{"formula": "LaYAuZn", "sg": "P4mm, no. 99", "xc": "r²SCAN", "average volume per atom [Å^3/atom]": 24.6}
{"formula": "Co₂NiAg", "sg": "P4mm, no. 99", "xc": "MACE-MPA-0 (machine-learned potential)", "wavenumber of the lowest-lying optical phonon at the Brillouin zone centre (negative if imaginary) [cm^-1]": 88.57}
{"formula": "bismuth orthoborate (BiBO₃)", "sg": "P2₁/c, no. 14", "xc": "r2SCAN+D3(BJ)", "average volume per atom [Å^3/atom]": 12.9, "measured": "volume 13.07 Å³/atom (diffraction)"}
{"formula": "Ir8Pt", "sg": "I4/mmm", "case": "(100) surface, 4.1 Å film", "xc": "GGA-PBEsol", "DOS within ~0.2 eV of EF [states/eV per atom]": 1.778}
{"formula": "La₃Pt₃InGaSn", "sg": "Pm, no. 6", "xc": "r²SCAN", "density [g/cm³]": 10.39, "mean NN distance [Å]": 2.887, "lattice parameter along the a axis [Å]": 7.546, "cell parameter along the b axis [Å]": 4.189, "cell length c [Å]": 7.593, "lattice angle β of the conventional cell [deg]": 119.6}
{"formula": "MoCo2Ni", "sg": "I4/mmm", "xc": "r²SCAN", "lattice parameter along the a axis [Å]": 3.608, "cell length c [Å]": 6.982}
{"formula": "2H-molybdenum(IV) telluride", "sg": "P6₃/mmc, no. 194", "case": "Pb replacing Mo, 1 in 8", "xc": "DD-RSH-CAM", "remark": "doubtful", "computed HOMO-LUMO gap [eV]": 0.084}
{"formula": "CsCl-type ScCo", "xc": "TM", "remark": "doubtful: the moment doesn't fit the electron count, so bands are partly filled on this k-mesh", "maximum site-projected spin moment [Bohr magnetons]": 0.737}
{"formula": "Np₂Se₅", "sg": "P4₂/nmc, no. 137", "case": "(001) facet, 10.3 Å film", "xc": "r²SCAN", "remark": "doubtful: the k-mesh, or the interpolation on it, may be too coarse", "maximum site-projected spin moment [Bohr magnetons]": 3.627}
{"formula": "Y₂RhZn₆", "sg": "P3̄m1, no. 164", "case": "(112̄0) facet, 5.6 Å film", "xc": "HSE", "computed E_gap [eV]": 0.00}
{"formula": "HgZn₂Te₃", "sg": "Cc, no. 9", "case": "(010) facet, 19.8 Å film", "xc": "HSE", "mean NN distance [Å]": 2.668, "film thickness (nucleus to nucleus) [Å]": 18.11, "smallest interatomic separation [Å]": 2.592}
{"formula": "Pd₂Se₃", "sg": "R3̄c, no. 167", "xc": "DFT-LDA", "DOS within ~0.4 eV of EF [states/eV per atom]": 0.520}